DFT results

According to PBEsol, Bi16Au12ScLa11 (P-4) has an energy of formation of -0.82 eV/atom.
According to r2SCAN, Ni2Ti3 (Pmmm) has an energy of formation of -0.28 eV/atom.
In experiments on MgAl2O4 (Fd-3m), the formation enthalpy is -2300.3 kJ/mol (spinel, 298 K, internally consistent dataset, optimised value). At the r²SCAN+U+rVV10 level, normal spinel magnesium aluminum oxide shows an energy of formation of -3.33 eV/atom.
At the r2SCAN level, InCd2LiS4 (Pmn21) shows an energy of formation of -0.97 eV/atom.
At the r²SCAN+rVV10 level, In8Sr19N7 (Fm-3m) shows an energy of formation of -0.70 eV/atom.
According to HSE06, RuSi4P4 (P1) has an energy of formation of -0.46 eV/atom.
At the r2SCAN level, LuYO3 (P63/mmc) shows an energy of formation of -3.79 eV/atom.
At the r2SCAN level, InPd5Y12 (Immm) shows an energy of formation of -0.61 eV/atom.
At the r2SCAN level, PdTc2Ti3 (P4/mmm) shows an energy of formation of -0.65 eV/atom.
According to r2SCAN, IrNiCa (Imma) has an energy of formation of -0.40 eV/atom.
According to HSE06, YAg2Ga2Al7S16 (C2) has an energy of formation of -1.08 eV/atom.
At the r2SCAN level, ordered Mg0.25Cd0.75Te (P-43m) shows an energy of formation of -0.69 eV/atom.
According to r2SCAN, Y4CoSe3 (P2/c) has an energy of formation of -1.55 eV/atom.
As measured, Pb2CrO5 (C2/m) has a formation enthalpy of -1172 kJ/mol (298.15 K, acid solution calorimetry). At the r2SCAN level, phoenicochroite (lead chromate oxide) shows an energy of formation of -1.67 eV/atom.
According to r2SCAN, ordered Ca6Sn0.125Ge0.875O8 (Fm-3m) has an energy of formation of -2.96 eV/atom.
According to r²SCAN+rVV10, Zn3Hf5 (P4/mmm) has an energy of formation of -0.21 eV/atom.